First-principles data

DFT (PBEsol) gives the (001) surface of K2NbCl2Br4 in C2/m (17.7 Å film) a calculated E$_{gap}$ of 0.00 eV.

hybrid DFT (HSE06) predicts that the (100) surface of Zr2AuAg in I4/mmm (10.6 Å film) has a calculated E$_{gap}$ of 0.00 eV.

hybrid DFT (HSE06) predicts that the (001) surface plane of Y$_{4}$PdNi in C2/c (d$_{slab}$ = 5.1 Å) has a calculated E$_{gap}$ of 0.00 eV.

hybrid DFT (HSE06) predicts that the (110) surface plane of Rb$_{2}$PdCl$_{3}$I in Amm2 (d$_{slab}$ = 8.2 Å) has a calculated E$_{gap}$ of 2.69 eV.

HISS+SOC predicts that the (110) surface of chalcopyrite GaAlAs2 in I-42d (6.0 Å film) has a calculated E$_{gap}$ of 1.12 eV.

hybrid DFT (HSE06) predicts that the (010) surface of RbKN4 in C2/m (8.9 Å film) has a calculated E$_{gap}$ of 0.00 eV.

DFT (PBEsol) predicts that a (110) film of Pd2InAl (about 9 Å thick, with Ga for the outermost Al) has a calculated E$_{gap}$ of 0.00 eV.

DFT (PBEsol) gives the (001) surface plane of K$_{2}$RuBr$_{6}$ in C2/m (d$_{slab}$ = 11.8 Å) a calculated E$_{gap}$ of 0.00 eV.

HISS predicts that a (10$\bar{1}$0)-oriented film of Hf$_{3}$RhCo$_{2}$Al$_{3}$ (~12 Å thick, indexed on the ordered crystal's axes) has a calculated E$_{gap}$ of 0.00 eV.

hybrid DFT (HSE06) predicts that InGa$_{3}$Al$_{2}$N$_{3}$AsP$_{2}$ in P1 has a calculated E$_{gap}$ of 0.00 eV.

As measured, bulk Li2IrO3 (C2/m) has a band gap of 0.34 eV (optical conductivity onset). hybrid DFT (HSE06) gives the (010) surface plane of α-Li$_{2}$IrO$_{3}$ (d$_{slab}$ = 4.2 Å) a calculated E$_{gap}$ of 0.00 eV.

vdW-DF3-opt1 gives the (110) surface plane of RhPdZnGa in F$\bar{4}$3m (d$_{slab}$ = 8.5 Å) a calculated E$_{gap}$ of 0.00 eV.